Simulation summary

When SnInCu6 (P4/mmm, #123) is calculated with BLYP (remark: doubtful), the density of states within about 0.2 eV of the Fermi level is 0.347 states/eV per atom.
We ran r2SCAN meta-GGA on V3B4 (Immm, #71) (-1% equibiaxial strain in (010)) and found that its longest distance from B to its first shell of neighbours is 1.741 Å and its strain normal to the (010) plane is 0.567 %.
We ran r2SCAN meta-GGA on FeOsSb3As (Pm, #6) (remark: doubtful: it includes the strain energy of another functional's geometry) and found that its formation energy is 0.0 eV/atom.
We ran PBE+D3 on ordered Si1.5Ge0.5C (Cm, #8) and found that its formation energy is 0.2 eV/atom.
When CrTaP2 (P3m1, #156) is calculated with MACE-MPA-0 (machine-learned potential) (remark: without LO-TO splitting), the highest zone-center phonon is 322 cm-1.
We ran GGA-PBEsol on TiW (Cmmm) (+3.6% shear strain between [010] and [100]) and found that its density of states within about 0.2 eV of the Fermi level is 1.350 states/eV per atom, its mean Fermi velocity is 4.132 10⁵ m/s, its energy relative to the unstrained cell is 4.919 meV/atom and its shear stress is 2.826 GPa.
We ran GGA-PBE on LuYO3 (P3m1, #156) (remark: without LO-TO splitting) and found that its highest zone-center phonon is 502 cm-1.
When scandium orthoniobate (P-4m2, #115) is calculated with GGA-PBE, the hole mass (harmonic mean over directions) is 1.432 m_e.
We ran PET-MAD-S 1.6 (machine-learned potential) on tetragonal lithium indate (-1.2% equibiaxial strain in (001)) and found that its volume is 11 Å³/atom.
When ordered Hf0.2Zr0.8O2 (I4/m, #87) (+0.75% equibiaxial strain in (001)) is calculated with GGA-PBEsol, the volume is 11 Å³/atom.
When HfSnS4 (Cmmm) (at 3 GPa) is calculated with GGA-PBEsol, the volume is 22 Å³/atom.
When Mg0.25Zn0.75O (alloy, wurtzite, P63mc) is measured, the band gap is 3.8 eV (film, 300 K, optical absorption). When ordered Mg0.25Zn0.75O (Cm, #8) is calculated with GGA-PBEsol, the calculated smallest direct gap is 1.242 eV.
When ordered Sc0.75In0.25N (Cmmm, #65) (-1.2% equibiaxial strain in (001)) is calculated with PET-OMat-S (machine-learned potential), the volume is 12 Å³/atom.
When AgAlO2 (P63/mmc) (at 8 GPa) is calculated with r2SCAN+rVV10 (remark: doubtful: it includes the strain energy of another functional's geometry), the enthalpy relative to the I4mm structure is -977.5 meV/atom.
We ran SevenNet-0 (machine-learned potential) on Cd2AsBr (P3m1) and found that its lowest optical phonon at the zone centre (negative if imaginary) is 34.30 cm⁻¹.
We ran AM05 on Pb2ZrO (Cmmm, #65) (remark: doubtful: it includes the strain energy of another functional's geometry) and found that its formation energy is -0.5 eV/atom.
We ran GGA-PBEsol on ordered Ga0.4Al0.6P0.8As0.2 (R3m, #160) (cell parameters taken from In2Al3P4As) and found that its mean distance to the nearest neighbour is 2.444 Å and its mean distance from the Ga site to its 4 nearest neighbours is 2.459 Å.
We ran GGA-PBEsol on YNbO4 (I-4m2) (remark: doubtful) and found that its electron effective mass is 0.46 m_e.
When hexagonal vanadium diboride is calculated with WC, the density of states within about 0.2 eV of the Fermi level is 0.411 states/eV per atom and the mean Fermi velocity is 4.833 10⁵ m/s.
We ran GGA-PBEsol on NiPdCo2Ge4 (Pm, #6) and found that its density of states within about 0.2 eV of the Fermi level is 0.335 states/eV per atom.
When Ca3PbSe (Pm-3m) (at 1 GPa) is calculated with rSCAN (remark: doubtful: differences from other cells or methods may come from unequal k-meshes, smearings or other settings), the shear modulus (Hill average) is 24.64 GPa, the Young's modulus (Hill average) is 60.15 GPa, the elastic constant C11 is 96.82 GPa, the elastic constant C12 is 5.47 GPa, the elastic constant C44 is 15.87 GPa and the Poisson's ratio (Hill average) is 0.221.
When Cr (Im-3m) (at 3 GPa) is calculated with DFT-LDA, the density of states within about 0.2 eV of the Fermi level is 0.683 states/eV per atom, the mean Fermi velocity is 5.644 10⁵ m/s, the Drude plasma energy (mean over directions) is 7.793 eV and the resistivity times mean free path, ρλ (mean over directions) is 5.309 10⁻¹⁶ Ω m².
When CuMnTe2 (P-3m1, #164) is calculated with GGA-PBE, the volume is 22 Å³/atom.
When 4H-Ba0.5Sr0.5MnO3 (+3% equibiaxial strain in (0001)) is calculated with GGA-PBEsol (remark: not the ground state), the magnetic moment is 0.6 μB/atom.